Computed values

compound	space group	method	result	measured
TcCdCs2Cl6	#225	r²SCAN	mass density 3.91 g cm⁻³; energy above the convex hull of competing phases 128 meV/atom; energy of cohesion 3.20 eV atom⁻¹	-
KCsSbCl6	#2	HSEsol	average volume per atom 31 Å^3/atom	-
CsRbAl2F8	P4/mmm	r²SCAN	average volume per atom 15 Å^3/atom	-
IrTcHf2	#225	r²SCAN	magnetic moment per atom 0.0 μ_B/atom	-
CrLiGe2O6	#15	r²SCAN	shear modulus 66 GPa; modulus of elasticity in tension 166 GPa	-
Ti2Sc2B5C	#156	r²SCAN	average volume per atom 10 Å^3/atom	-
MgI2 (magnesium iodide)	#58	r2SCAN+rVV10	average volume per atom 34 Å^3/atom	MgI2 (P-3m1): volume = 34.18 Å³/atom (150 K, diffraction)
AlTlLiF5	#9	r²SCAN	calculated smallest direct gap 5.09 eV	-